Computed values

Compound, Symmetry, Case, Method, Volume [Å³/atom], measured
Sr₂SeSO₂, Cc, (001) plane strained biaxially by +1%, PET-MAD-S 1.6+D3(BJ) (machine-learned potential), 21.5, -
Co-Hf-Ga compound Co₂HfGa₂, I4/mmm, -, DFT (PBEsol), 14.2, -
Sc₂InGaS₆ (scandium indium gallium sulfide), R3, -, DFT (PBE), 21.1, -
Sc2InN3, Immm, -, PET-OMAD-S (machine-learned potential), 11.6, -
Ag2Se, Fm-3m, +2.4% biaxial strain in the (001) plane, DFT (r2SCAN), 21.9, "unstrained Ag2Se (P212121): volume = 19.86 Å³/atom (290 K, diffraction)"
Ga₂InBP₄, P3m1, -, DFT (PBE), 19.8, -
Zn2SSe, P-4m2, -2.4% biaxial strain in the (001) plane, SevenNet-0+D3(BJ) (machine-learned potential), 20.7, -
Sn₃Si (tin silicide), P3m1, -, GFN1-xTB (tight binding), 30.7, -
lonsdaleite (carbon), -, (0001) plane strained biaxially by -0.8%, revPBE+D3(BJ), 5.5, unstrained C (P63/mmc): volume = 5.56 Å³/atom (diffraction)
Hg2MgTe3, P3m1, -, DFT (PBEsol), 34.2, -
Al-Co-Pt-Ni compound AlCoPtNi, Pmmm, +2% [001] uniaxial strain, PET-OMat-S (machine-learned potential), 12.7, -
PtPd₂NiSi₂ (platinum palladium nickel silicide), P-4m2, (100) plane strained biaxially by +0.75%, PET-OMat-S (machine-learned potential), 15.0, -
NaLiNb2O6, R3, -1.6% uniaxial strain along [0001], MACE-MPA-0 (machine-learned potential), 11.9, -
hcp Zn, P63/mmc, +2% uniaxial strain along [0001], DFT (PBEsol), 14.4, unstrained Zn (P63/mmc): volume = 15.21 Å³/atom (diffraction)
Ni-Ru compound NiRu, P4/mmm, -, PET-OMat-S (machine-learned potential), 12.3, -
TaAl5, R-3c, -, DFT (PBE), 16.3, -
NaLi2VF8, Cmcm, -, PBE+U, 13.6, -
Zr₄CP₄, I4/mmm, -, DFT (PBEsol), 23.6, -
tungsten disulfide, P6₃/mmc, -, GFN1-xTB (tight binding), 17.1, volume = 17.68 Å³/atom (diffraction)
β-Si3N4, P63/m, -1.6% biaxial strain in the (0001) plane, PET-OMAD-S (machine-learned potential), 10.2, "unstrained Si3N4 (P63/m): volume = 10.40 Å³/atom (295 K, diffraction)"
rock-salt sodium fluoride, -, -, DFT (PBEsol), 12.4, "volume = 12.44 Å³/atom (303 K, diffraction)"
Nd-Ni-Pd-Al compound NdNiPdAl₃, P6₃/mmc, (0001) plane strained biaxially by -1%, SevenNet-0 (machine-learned potential), 17.3, -
Sc₅BN₆, P3m1, -, PET-MAD-S 1.6 (machine-learned potential), 13.1, -
sulvanite copper niobium sulfide, P-43m, -, PET-MAD-S 1.6 (machine-learned potential), 20.8, "volume = 20.80 Å³/atom (294 K, diffraction)"